DFT results

Crystal  Space group  System  Functional  Theoretical energy gap [eV]  measured
Cd₂SiGeN₄  I4̄, #82  1 + 1 superlattice  r²SCAN  1.7  -
NiPtAl₄  P4/mmm, #123  1 + 1 superlattice  LDA (VWN)  0.0  -
InBi (indium monobismuthide)  P2₁/m, #11  2 + 2 superlattice  r²SCAN  0.0  -
TaPd₂Ni  I4/mmm, #139  -  PBEsol  0.0  -
ZrTaNbN  P4mm  1 + 1 superlattice  r²SCAN  0.0  -
Ti₄ZnGaN₂  P6̄m2, #187  1 + 1 superlattice  PBEsol  0.0  -
Sc₂Ag₂Cu₂InGa  P4̄m2, #115  1 + 1 superlattice  HSE12  0.0  -
Ca4Pt4ZnCd  Pmmm  1 + 1 superlattice  HSE06  0.0  -
B4 magnesium sulphide  -  -  HSE06  4.5  -
Ba₂SrMgSe₂S₂  Pm, #6  1 + 1 superlattice  HSE12  3.1  -
HfIr  P4/mmm, #123  -  vdW-DF3-opt1  0.0  -
BaSrSn₂N₄  P222₁, #17  2 + 2 superlattice  HSE06  2.4  -
TiSnS₄  Imma, #74  1 + 1 superlattice  LDA  0.0  -
Sc₃Ru₂Co  Cmmm, #65  -  HISS  0.0  -
3C-carborundum  -  -  GW (G0W0@HSE06)  2.5  band gap 2.4 eV (cubic 3C zincblende)
HfLi₂Au₂Hg  Cm, #8  -  HSE06  0.0  -
TlAlPAs  Pmm2, #25  -  HSE06  0.8  -
Ag2SiSSe2  Cmc21  -  B3PW91  2.1  -
Lu₂H₂ClI₃  P3m1, #156  -  r2SCAN+D3(BJ)  3.5  -
TaNb₂Mo₃  Cmmm, #65  -  r²SCAN  0.0  -
Hg3ZnS2Te2  P3m1  -  vdW-DF-cx  0.0  -
CaIrPtSiGe  Pmm2  1 + 1 superlattice  HSE06  0.0  -
NaCl-type mercuric sulfide  -  -  HSE06  0.0  HgS (red HgS, P3121): band gap 2.1 eV
T-yttrium orthoniobate  -  -  HSE06  5.5  YNbO4 (C2/c): optical gap 4.3 eV (luminescence excitation spectrum)